[DFT (r2SCAN)] orthorhombic scandium vanadate (Cmcm, orthorhombic): cell volume per atom = 13.1 A^3/atom [experimental value: ScVO4 (I41/amd): volume 11.72 Å³/atom (diffraction)]
[DFT-PBEsol] tetragonal AuSn2In (I4/mmm, tetragonal) (remark: without LO-TO splitting): top zone-centre optical mode = 130 cm^-1
[MACE-MPA-0 (machine-learned potential)] orthorhombic Li2InCl3 (Immm, orthorhombic): cell volume per atom = 23.1 A^3/atom
[AM05] tetragonal ordered Cs0.5Rb0.5K2TeH (I4/mmm, tetragonal), ε_[110] = -1.5%, uniaxial: cell volume per atom = 32.8 A^3/atom